First-principles data

Compound & Space group & System & Functional & Remark & Result & measured \\
\hline
YGe$_{2}$ & P6/mmm, no. 191 & - & BLYP & - & computed VBM–CBM gap 0.0 eV & YGe2 (phase not stated): band gap = 0 eV (a metal, no gap) \\
GaCo$_{3}$ & Pm$\bar{3}$m, no. 221 & -2% isotropic strain within the (001) plane & PBEsol & - & orbital magnetic moment of the most magnetic element 0.082 μ_B; elastic strain energy 3.398 meV/atom; ⟨σ$_{∥}$⟩ (tension positive) -2.763 GPa & - \\
ZnMn$_{3}$Ca$_{4}$ & Pmm2, no. 25 & at 4.5 gigapascals & r2SCAN & - & V/N 24 Å³ per atom & - \\
NiPtCoFe & Pmmm, no. 47 & - & PBEsol+SOC & - & magnetic moment 1.4 μB/atom & NiPtCoFe (alloy, Fm-3m): saturation moment per atom = 1.452 μB (50 K, isothermal magnetization) \\
zinc-blende MgSe & F-43m & - & HSE06 & - & V/N 26 Å³ per atom & - \\
La2Y3LuO9 & P3m1 & -0.8% biaxial strain in the (10-10) plane & SevenNet-l3i5 (machine-learned potential) & - & elastic strain energy 0.312 meV/atom; ⟨σ$_{∥}$⟩ (tension positive) -0.429 GPa & - \\
TiNb$_{3}$N$_{3}$ & Immm, no. 71 & - & SevenNet-l3i5 (machine-learned potential) & - & V/N 12 Å³ per atom & - \\
BiK$_{3}$As$_{6}$Se$_{12}$ & P$\bar{3}$, no. 147 & ε_[1$\bar{1}$00] = +1%, uniaxial & PBEsol & - & elastic strain energy 0.213 meV/atom; longitudinal stress in uniaxial tension (+) or compression (−) 0.342 GPa & - \\
SnMgLi$_{2}$Te$_{4}$ & I$\bar{4}$, no. 82 & - & rSCAN & - & hole effective mass (harmonic mean over directions) 0.453 m0 & - \\
C19Cr2Fe3O19Sb2 & P-1 & -1% uniaxial strain along [010] & r2SCAN+rVV10 & - & unit-cell edge length a 8.833 angstrom; unit-cell parameter b 10.07 angstrom; length of lattice vector c 15.74 angstrom; calculated density 2.556 g/cc; nearest-neighbor distance averaged over all atoms 1.279 angstrom; minimum first-shell coordination distance d$_{min}$ of C 1.142 angstrom & C19Cr2Fe3O19Sb2 (P-1): a = 9.105, b = 10.458, c = 16.242 Å (single crystal, 293 K, single-crystal X-ray diffraction, on the paper's own axes) \\
InAu$_{3}$ & Pmmn, no. 59 & +1.5% isotropic strain within the (001) plane & r2SCAN & - & average DOS within approximately ±0.2 eV of the Fermi level 0.310 states/eV per atom; ⟨σ$_{∥}$⟩ (tension positive) 1.404 GPa & - \\
Nb$_{5}$Se$_{4}$ & I4/m, no. 87 & - & HSE06 & - & V/N 19 Å³ per atom & - \\
PdCo2Sn2 & Pmma & - & MACE-MPA-0 (machine-learned potential) & without LO-TO splitting & highest phonon wavenumber at q = 0 (without LO–TO splitting) 229 cm⁻¹ & - \\
BaGe2 & P6/mmm & - & LDA & - & B$_{0}$ 47 GPa & - \\
Sr & Im$\bar{3}$m, no. 229 & -1.5% isotropic strain within the (111) plane & optB88-vdW & - & average DOS within approximately ±0.2 eV of the Fermi level 1.019 states/eV per atom; mean carrier speed at the Fermi energy 3.144 10⁵ m/s; elastic strain energy 2.483 meV/atom; ⟨σ$_{∥}$⟩ (tension positive) -0.520 GPa & - \\
CuZn$_{3}$Au$_{12}$ & Im$\bar{3}$m, no. 229 & +1.2% isotropic strain within the (001) plane & PET-OMAD-S (machine-learned potential) & - & V/N 16 Å³ per atom & - \\
MnScGe & P$\bar{6}$2m, no. 189 & - & r2SCAN & - & computed VBM–CBM gap 0.0 eV & - \\
CrCo4Al3 & P4/mmm & - & PBEsol+DMFT & - & computed VBM–CBM gap 0.0 eV & - \\
ordered CuIn$_{0.5}$Al$_{0.5}$S$_{1.5}$Te$_{0.25}$Se$_{0.25}$ & P1, no. 1 & at 1 gigapascals & HSE06 & - & unit-cell edge length a 6.732 angstrom; unit-cell parameter b 6.794 angstrom; length of lattice vector c 7.836 angstrom; calculated density 4.590 g/cc; nearest-neighbor distance averaged over all atoms 2.334 angstrom; minimum first-shell coordination distance d$_{min}$ of S 2.261 angstrom & - \\
wurtzite HgS & - & - & AM05 & - & energy relative to the R3m phase -0.50 meV/atom & - \\
PdCo$_{5}$ & P$\bar{3}$m1, no. 164 & - & WC & doubtful: it includes the strain energy of another functional's geometry & enthalpy of formation 0.1 eV atom⁻¹ & - \\
SnLi$_{2}$P$_{2}$ & P$\bar{3}$m1, no. 164 & - & PBEsol & - & enthalpy of formation -0.3 eV atom⁻¹ & - \\
BaAuGa & Pnma & - & SevenNet-l3i5 (machine-learned potential) & doubtful: it relaxed to a cell whose proportions differ from the given one's by over 8%; without LO-TO splitting & highest phonon wavenumber at q = 0 (without LO–TO splitting) 106 cm⁻¹ & - \\
wurtzite-derived Zn$_{2}$PN$_{3}$ & - & +2% biaxial strain in (001), no Poisson relaxation & HSE06 & - & computed E$_{g}$^dir 4.731 eV; elastic strain energy 11.58 meV/atom; ⟨σ$_{∥}$⟩ (tension positive) 8.503 GPa & - \\
MoIr3Co2 & P-6m2 & - & PET-OMat-S (machine-learned potential) & - & enthalpy of formation -0.1 eV atom⁻¹ & - \\
C$_{6}$H$_{8}$Cl$_{2}$N$_{2}$Pd & P2/c, no. 13 & +1% isotropic strain within the (010) plane & r2SCAN & - & computed E$_{g}$^dir 1.652 eV & - \\
Ti2TaMo & P4/mmm & - & EAM (force field) & - & VRH shear modulus G 65.93 GPa; E$_{Hill}$ 174.0 GPa; elastic stiffness constant C$_{11}$ 207.8 GPa; elastic stiffness constant C$_{12}$ 136.4 GPa; elastic stiffness constant C$_{13}$ 135.8 GPa; elastic stiffness constant C$_{33}$ 219.3 GPa & - \\
Hf$_{2}$La$_{2}$O$_{7}$ & P2$_{1}$, no. 4 & lattice fixed to that of La$_{2}$Ti$_{2}$O$_{7}$ & DD-RSH-CAM+SOC & - & computed VBM–CBM gap 6.8 eV & Hf2La2O7 (amorphous): optical gap = 5.43 eV (film, indirect, annealed at 850 C, transmittance Tauc plot) \\
C$_{4}$H$_{7}$BrClNS$_{2}$ & Cc, no. 9 & - & r2SCAN & - & hole effective mass (harmonic mean over directions) 3.146 m0 & - \\
TaFe2Al & P4/mmm & - & PET-OMat-S (machine-learned potential) & without LO-TO splitting & highest phonon wavenumber at q = 0 (without LO–TO splitting) 373 cm⁻¹ & - \\
InGa2AlP4 & P-42m & - & PBEsol & - & elastic stiffness constant C$_{33}$ 123.9 GPa; elastic stiffness constant C$_{44}$ 56.96 GPa; isotropic Poisson ratio (VRH) 0.266; estimated Vickers hardness (empirical correlation) 6.693 GPa; longitudinal acoustic velocity (polycrystalline average) 5.954 km s⁻¹; isotropic aggregate V$_{S}$ 3.360 km s⁻¹ & - \\
TiPt2Se3Te3 & P31m & - & r2SCAN+D3(BJ) & - & V/N 25 Å³ per atom & - \\